Computed values

[r2SCAN] sodium orthoplumbate (space group #2): lattice thermal conductivity along a at 300 K by the Boltzmann equation in r2SCAN = 2.38 W/(m K), lattice thermal conductivity along b at 300 K by the Boltzmann equation in r2SCAN = 2.48 W/(m K), lattice thermal conductivity along c at 300 K by the Boltzmann equation in r2SCAN = 2.21 W/(m K), free path beyond which half of the heat is carried at 300 K by the Boltzmann equation in r2SCAN = 25.9 nm, mean lattice thermal conductivity with one isotope of each element at 300 K by the Boltzmann equation in r2SCAN = 2.43 W/(m K), share of the heat-carrying phonons' scattering that is by four-phonon collisions at 300 K by the Boltzmann equation in r2SCAN = 8.6 %
[r²SCAN+rVV10] AgZn2InTe4 (space group I-42m): lattice thermal conductivity along a at 300 K by the Boltzmann equation in r2SCAN = 3.78 W/(m K), lattice thermal conductivity along b at 300 K by the Boltzmann equation in r2SCAN = 3.78 W/(m K), lattice thermal conductivity along c at 300 K by the Boltzmann equation in r2SCAN = 3.37 W/(m K), free path beyond which half of the heat is carried at 300 K by the Boltzmann equation in r2SCAN = 101.5 nm, mean lattice thermal conductivity with one isotope of each element at 300 K by the Boltzmann equation in r2SCAN = 3.68 W/(m K), share of the heat-carrying phonons' scattering that is by four-phonon collisions at 300 K by the Boltzmann equation in r2SCAN = 23.1 %
[r²SCAN+rVV10] Mg3CdSe4 (space group #215): lattice thermal conductivity along a at 300 K by the Boltzmann equation in r2SCAN = 8.56 W/(m K), lattice thermal conductivity along b at 300 K by the Boltzmann equation in r2SCAN = 8.56 W/(m K), lattice thermal conductivity along c at 300 K by the Boltzmann equation in r2SCAN = 8.56 W/(m K), free path beyond which half of the heat is carried at 300 K by the Boltzmann equation in r2SCAN = 93.1 nm, mean lattice thermal conductivity with one isotope of each element at 300 K by the Boltzmann equation in r2SCAN = 8.93 W/(m K), share of the heat-carrying phonons' scattering that is by four-phonon collisions at 300 K by the Boltzmann equation in r2SCAN = 16.6 %
[r2SCAN] CaGe4O9 (space group #5): lattice thermal conductivity along a at 300 K by the Boltzmann equation in r2SCAN = 4.16 W/(m K), lattice thermal conductivity along b at 300 K by the Boltzmann equation in r2SCAN = 3.13 W/(m K), lattice thermal conductivity along c at 300 K by the Boltzmann equation in r2SCAN = 7.76 W/(m K), free path beyond which half of the heat is carried at 300 K by the Boltzmann equation in r2SCAN = 24.6 nm, mean lattice thermal conductivity with one isotope of each element at 300 K by the Boltzmann equation in r2SCAN = 4.81 W/(m K), share of the heat-carrying phonons' scattering that is by four-phonon collisions at 300 K by the Boltzmann equation in r2SCAN = 5.0 %
[r2SCAN] Sr2ErBiO6 (space group P21/c): lattice thermal conductivity along a at 300 K by the Boltzmann equation in r2SCAN = 3.92 W/(m K), lattice thermal conductivity along b at 300 K by the Boltzmann equation in r2SCAN = 3.64 W/(m K), lattice thermal conductivity along c at 300 K by the Boltzmann equation in r2SCAN = 3.95 W/(m K), free path beyond which half of the heat is carried at 300 K by the Boltzmann equation in r2SCAN = 41.9 nm, mean lattice thermal conductivity with one isotope of each element at 300 K by the Boltzmann equation in r2SCAN = 3.88 W/(m K), share of the heat-carrying phonons' scattering that is by four-phonon collisions at 300 K by the Boltzmann equation in r2SCAN = 9.0 %
[r²SCAN+rVV10] orpiment (arsenic trisulfide) (space group #14): lattice thermal conductivity along a at 300 K by the Boltzmann equation in r2SCAN = 2.96 W/(m K), lattice thermal conductivity along b at 300 K by the Boltzmann equation in r2SCAN = 0.96 W/(m K), lattice thermal conductivity along c at 300 K by the Boltzmann equation in r2SCAN = 6.01 W/(m K), free path beyond which half of the heat is carried at 300 K by the Boltzmann equation in r2SCAN = 24.0 nm, mean lattice thermal conductivity with one isotope of each element at 300 K by the Boltzmann equation in r2SCAN = 3.43 W/(m K), share of the heat-carrying phonons' scattering that is by four-phonon collisions at 300 K by the Boltzmann equation in r2SCAN = 8.4 % [measured: As2S3 (amorphous): thermal conductivity = 0.16 W/(m K) (283 K)]
[r2SCAN] β-yttrium disilicate (space group #12): lattice thermal conductivity along a at 300 K by the Boltzmann equation in r2SCAN = 10.77 W/(m K), lattice thermal conductivity along b at 300 K by the Boltzmann equation in r2SCAN = 6.03 W/(m K), lattice thermal conductivity along c at 300 K by the Boltzmann equation in r2SCAN = 8.26 W/(m K), free path beyond which half of the heat is carried at 300 K by the Boltzmann equation in r2SCAN = 35.8 nm, mean lattice thermal conductivity with one isotope of each element at 300 K by the Boltzmann equation in r2SCAN = 8.36 W/(m K), share of the heat-carrying phonons' scattering that is by four-phonon collisions at 300 K by the Boltzmann equation in r2SCAN = 16.3 % [measured: thermal conductivity = 6.3 W/(m K) (polycrystal, 295 K, steady-state thermoreflectance)]
[r2SCAN] LaPdBi (space group #216): lattice thermal conductivity along a at 300 K by the Boltzmann equation in r2SCAN = 2.66 W/(m K), lattice thermal conductivity along b at 300 K by the Boltzmann equation in r2SCAN = 2.66 W/(m K), lattice thermal conductivity along c at 300 K by the Boltzmann equation in r2SCAN = 2.66 W/(m K), free path beyond which half of the heat is carried at 300 K by the Boltzmann equation in r2SCAN = 17.0 nm, mean lattice thermal conductivity with one isotope of each element at 300 K by the Boltzmann equation in r2SCAN = 2.69 W/(m K), share of the heat-carrying phonons' scattering that is by four-phonon collisions in r2SCAN at 300 K = 16.68 %
[r2SCAN] CaTa4O10 (space group P1): lattice thermal conductivity along a at 300 K by the Boltzmann equation in r2SCAN = 4.78 W/(m K), lattice thermal conductivity along b at 300 K by the Boltzmann equation in r2SCAN = 4.61 W/(m K), lattice thermal conductivity along c at 300 K by the Boltzmann equation in r2SCAN = 4.41 W/(m K), free path beyond which half of the heat is carried at 300 K by the Boltzmann equation in r2SCAN = 40.6 nm, mean lattice thermal conductivity with one isotope of each element at 300 K by the Boltzmann equation in r2SCAN = 4.48 W/(m K), share of the heat-carrying phonons' scattering that is by four-phonon collisions at 300 K by the Boltzmann equation in r2SCAN = 7.7 %
[r2SCAN] MgBeSi2P4 (space group #82): lattice thermal conductivity along a at 300 K by the Boltzmann equation in r2SCAN = 36.34 W/(m K), lattice thermal conductivity along b at 300 K by the Boltzmann equation in r2SCAN = 36.34 W/(m K), lattice thermal conductivity along c at 300 K by the Boltzmann equation in r2SCAN = 35.98 W/(m K), free path beyond which half of the heat is carried at 300 K by the Boltzmann equation in r2SCAN = 200.1 nm, mean lattice thermal conductivity with one isotope of each element at 300 K by the Boltzmann equation in r2SCAN = 37.23 W/(m K), share of the heat-carrying phonons' scattering that is by four-phonon collisions at 300 K by the Boltzmann equation in r2SCAN = 6.4 %
[r²SCAN+rVV10] Ba2Cu2ThSe5 (space group #12): lattice thermal conductivity along a at 300 K by the Boltzmann equation in r2SCAN = 1.48 W/(m K), lattice thermal conductivity along b at 300 K by the Boltzmann equation in r2SCAN = 2.55 W/(m K), lattice thermal conductivity along c at 300 K by the Boltzmann equation in r2SCAN = 1.52 W/(m K), free path beyond which half of the heat is carried at 300 K by the Boltzmann equation in r2SCAN = 28.3 nm, mean lattice thermal conductivity with one isotope of each element at 300 K by the Boltzmann equation in r2SCAN = 1.85 W/(m K), share of the heat-carrying phonons' scattering that is by four-phonon collisions at 300 K by the Boltzmann equation in r2SCAN = 8.8 %
[r2SCAN] K2ZnS2 (space group #72): lattice thermal conductivity along a at 300 K by the Boltzmann equation in r2SCAN = 1.59 W/(m K), lattice thermal conductivity along b at 300 K by the Boltzmann equation in r2SCAN = 1.21 W/(m K), lattice thermal conductivity along c at 300 K by the Boltzmann equation in r2SCAN = 2.32 W/(m K), free path beyond which half of the heat is carried at 300 K by the Boltzmann equation in r2SCAN = 15.2 nm, mean lattice thermal conductivity with one isotope of each element at 300 K by the Boltzmann equation in r2SCAN = 1.71 W/(m K), share of the heat-carrying phonons' scattering that is by four-phonon collisions at 300 K by the Boltzmann equation in r2SCAN = 11.2 %